crystal	space group	system	functional	remark	result	experimental value
Ce5Ru3Al2	I213, #199	-	r2SCAN	-	theoretical energy band gap 0.00 eV	-
LuAlSi	P-6m2, #187	-	r2SCAN	-	D_calc 6.78 g cm⁻³; energy relative to competing phases 89 meV atom⁻¹; cohesive energy 4.73 eV per atom; Fermi-level density of states 0.15 per eV per atom	-
PdAs2	C2/c	-	r2SCAN, of the electrons alone, at long wavelengths	-	double refraction 0.974; refractive index n 4.758	-
PtF4	Fdd2	-	r2SCAN	-	ΔHf -1.44 eV per atom	formation enthalpy = -681.2 kJ/mol (at 298 K, by solution calorimetry)
selenospinel CuRh2Se4	-	-	phonons alone in r2SCAN, at 300 K	-	electron mean free path λ at 300 K (r2SCAN) 1.5 nm	-
CaAu2Zn3	P6/mmm, #191	-	r2SCAN	-	spin polarization of the current (negative for minority spin) 0.0 %	-
NaN3	I-4m2, #119	-	HSE06	-	theoretical energy band gap 5.44 eV	-
Cs2HgO	R3m, #160	-	HSE06	-	theoretical energy band gap 0.58 eV	-
Li2Ti4N5	P-3m1	-	PBEsol	-	theoretical energy band gap 0.00 eV	-
CaCd3	Pm-3m	compare: structure	BEEF-vdW	-	DFT formation energy E_form (BEEF-vdW) -0.256 eV per atom; σ(ΔEf) over the BEEF-vdW ensemble 0.067 eV per atom; σ(ΔE) relative to the lower-energy polymorph reported in its trial 34 meV atom⁻¹; ensemble fraction with E < E(lower structure reported in the trial) 33 %	CaCd3 (phase not stated): formation enthalpy = -30 kcal/mol (298 K)
In6Te2Se7	Cm, #8	-	r2SCAN+rVV10	-	conduction-band density of states effective mass 0.121 m0; m*e along the lightest axis 0.126 m0; effective electron mass mn* in the direction of largest mass 0.128 m0; energy separation to the next conduction band at the CBM 1.21 eV; DOS effective mass md* for holes 5.92 m0; minimum eigenvalue of the hole effective-mass tensor 1.113 m0	-
NaAsP2Se6	R3, #146	-	HSE06	-	theoretical energy band gap 2.07 eV	-
NaH3S2	C2/m, #12	-	r2SCAN+rVV10	-	D_calc 1.17 g cm⁻³; energy relative to competing phases 57 meV atom⁻¹; cohesive energy 2.82 eV per atom	-
Mo2Al3B10	C2/m, #12	-	r2SCAN	-	magnetic moment per atom 0.00 μB/atom	-
RbAu3Se2	P-3m1, #164	-	r2SCAN	without LO-TO splitting	highest Γ-point phonon frequency 241 cm-1	-
Hf2NS2	P-3m1, #164	-	a learned potential, which relaxed it where DFT didn't	-	average atomic volume at the MLIP-relaxed geometry 17.19 Å3/atom; MLFF formation energy at the MLFF-optimized geometry -1.739 eV per atom; energy above the convex hull after relaxation with a machine-learned potential alone 126 meV atom⁻¹	-